Simulation summary

| Formula | Space group | Case | Functional | Remark | Result | observed |
|---|---|---|---|---|---|---|
| cubic rubidium calcium trifluoride | - | - | r2SCANh | - | elastic constant C33 123 GPa; elastic constant C44 21.0 GPa; elastic constant C66 21.0 GPa | - |
| intermetallic Zr$_5$Pb$_3$ | P6$_3$/mcm | - | PET-OMATPES (a learned potential that was trained on r2SCAN), at its own relaxed structure and not DFT's | - | formation energy -0.38 eV per atom | formation enthalpy -404.8 kJ/mol (high-temperature direct synthesis calorimetry) |
| AlVTe2O8 | P21/c | - | vdW-DF3-opt2 | - | calculated band gap 2.53 eV | band gap 2.9 eV (UV-vis diffuse reflectance) |
| C54-titanium disilicide | - | - | PBE+D3 | - | formation energy -0.68 eV per atom | formation enthalpy -171 kJ/mol (solute-solvent drop calorimetry) |
| half-Heusler HfPtSn | - | - | revPBE | - | volume 22.0 Å³ per atom | volume 20.94 Å³/atom (diffraction) |
| rocksalt caesium fluoride | - | - | MS2 | - | volume 27.3 Å³ per atom | volume 27.11 Å³/atom (diffraction) |
| lead tantalum selenide (PbTaSe$_2$) | P$\bar{6}$m2 | - | vdW-DF2 | - | formation energy -0.60 eV per atom | - |
| KOs2O6 | Fd-3m | - | AM05 | - | spin moment of Os 0.00 μB | - |
| iron aluminum silicide (Fe$_3$Al$_2$Si$_4$) | Cmcm | - | HSEsol | - | magnetic moment 0.00 μB per atom | - |
| magnesite (MgCO3) | R-3c | - | HSE06+D3 | - | isotropic shear modulus 73.1 GPa; isotropic Young's modulus 182 GPa; isotropic Poisson's ratio 0.245; elastic constant C11 274 GPa; elastic constant C12 77.9 GPa; elastic constant C13 61.1 GPa | shear modulus 68 GPa (magnesite, single crystal, 298 K, isotropic average), Young's modulus 169.7 GPa (magnesite), Poisson's ratio 0.247 (magnesite), C11 259 GPa (magnesite, 298 K), C12 82.9 GPa (Brillouin spectroscopy), C13 58.8 GPa (magnesite) |
| dioptase (CuSiO$_3$·H$_2$O) | - | - | RPBE | - | volume 10.7 Å³ per atom | volume 9.92 Å³/atom (diffraction) |
| lutetium nickel carbide (LuNiC$_2$) | Amm2 | - | BEEF-vdW | - | lattice constant a 3.478 Å; lattice constant b 4.502 Å; lattice constant c 6.004 Å | a = 3.45, b = 4.479, c = 5.986 Å (295 K, powder X-ray diffraction, on the paper's own axes) |
| iron(II) pyroborate | P$\bar{1}$ | - | optB88-vdW | - | spin moment of Fe 3.36 μB | - |
| wolframite-type nickel tungsten oxide | - | - | r2SCAN+D3 | - | calculated least direct gap 2.28 eV | NiWO4 (P2/c): smallest direct gap 3.0 eV (nanostructure, UV-Vis-NIR absorbance) |
| Ni2TiAl | Fm-3m | - | LAK | - | volume 13.0 Å³ per atom | - |
| orthorhombic perovskite samarium ferrite | - | - | r2SCAN+U | - | volume 11.7 Å³ per atom | volume 11.63 Å³/atom (diffraction) |
| Na$_6$Si$_3$OS$_8$ | P2$_1$/c | - | rev-vdW-DF2 | - | volume 21.8 Å³ per atom | - |
| thallium mercury selenide (Tl$_2$Hg$_3$Se$_4$) | C2/c | - | r2SCAN-L | - | formation energy -0.32 eV per atom | - |
| bcc molybdenum | - | - | rev-vdW-DF2 | - | volume 15.6 Å³ per atom | volume 15.57 Å³/atom (diffraction) |
| intermetallic HoAu$_3$ | Pmmn | - | optB86b-vdW | - | formation energy -0.77 eV per atom | - |
| Rb2TeI6 | Fm-3m | - | PBE0 | - | formation energy -0.84 eV per atom | - |
| C11b Hf$_2$Cu | - | - | r2SCAN+rVV10 | - | formation energy -0.15 eV per atom | - |
| YbPO4 | I41/amd | - | LAK | in its own antiferromagnetic order | magnetic moment 0.00 μB per atom | - |
| euclase (BeAlSiO$_4$(OH)) | - | - | r2SCAN+D4 | - | elastic constant C33 330 GPa; elastic constant C44 111 GPa; elastic constant C66 83.3 GPa | - |
| diiron arsenide | P4/nmm | - | r2SCAN+rVV10 | - | longitudinal speed of sound 4.54 km/s; transverse speed of sound 2.08 km/s; Debye temperature 287 K | Debye temperature 296 K (polycrystal, calorimetric, low-temperature specific heat) |
| rocksalt magnesium monoxide | - | on the r2SCAN structure | mTASK | - | calculated band gap 7.79 eV | band gap 7.83 eV (rock salt) |
| DyGG | Ia$\bar{3}$d | - | r2SCANh | - | lattice constant a 12.237 Å | a = 12.306 Å (300 K, diffraction) |
| corundum-type divanadium trioxide | R$\bar{3}$c | - | r2SCAN+U | - | formation energy -2.52 eV per atom | formation enthalpy -296 kcal/mol (298 K) |
| Tl2Cd2(SO4)3 | P213 | - | vdW-DF-cx | - | isotropic shear modulus 20.4 GPa; isotropic Young's modulus 51.3 GPa; isotropic Poisson's ratio 0.255; elastic constant C11 63.8 GPa; elastic constant C12 20.5 GPa; elastic constant C13 20.5 GPa | C11 78 GPa (I (cubic), single crystal, Brillouin scattering), C12 30.6 GPa (I (cubic), single crystal, Brillouin scattering) |
| zincblende gallium mononitride | F$\bar{4}$3m | - | BEEF-vdW | without LO-TO splitting | highest zone-center phonon 512 cm⁻¹ | highest zone-centre phonon 552 cm⁻¹ |
| B2 caesium auride | - | - | HSE06 | - | formation energy -0.26 eV per atom | - |
| calcite calcium carbonate | - | - | HSE06 | of the electrons alone, at long wavelengths | refractive index 1.59; birefringence 0.159 | refractive index 1.59 (293 K, average value), size of the birefringence 0.172 (calcite, at 589 nm) |